Benchmark for NaCrGe2O6 (C2/c)

Curie-Weiss temperature. Calculations give 23 K with r2SCAN+U. In the lab it is 11.8 K (from the magnetic susceptibility, on a polycrystal).

Volume. Calculations give 11.9 Å³/atom with GGA-PBE, 11.24 Å³/atom with r2SCAN+rVV10, 11.42 Å³/atom with r²SCAN, 11.43 Å³/atom with r2SCAN+U and 12.02 Å³/atom with PBE+U. In the lab it is 11.41 Å³/atom (295 K, diffraction).

Curie temperature. Calculations give 11 K with r2SCAN+U. In the lab it is 6 K (by magnetometry, on a powder).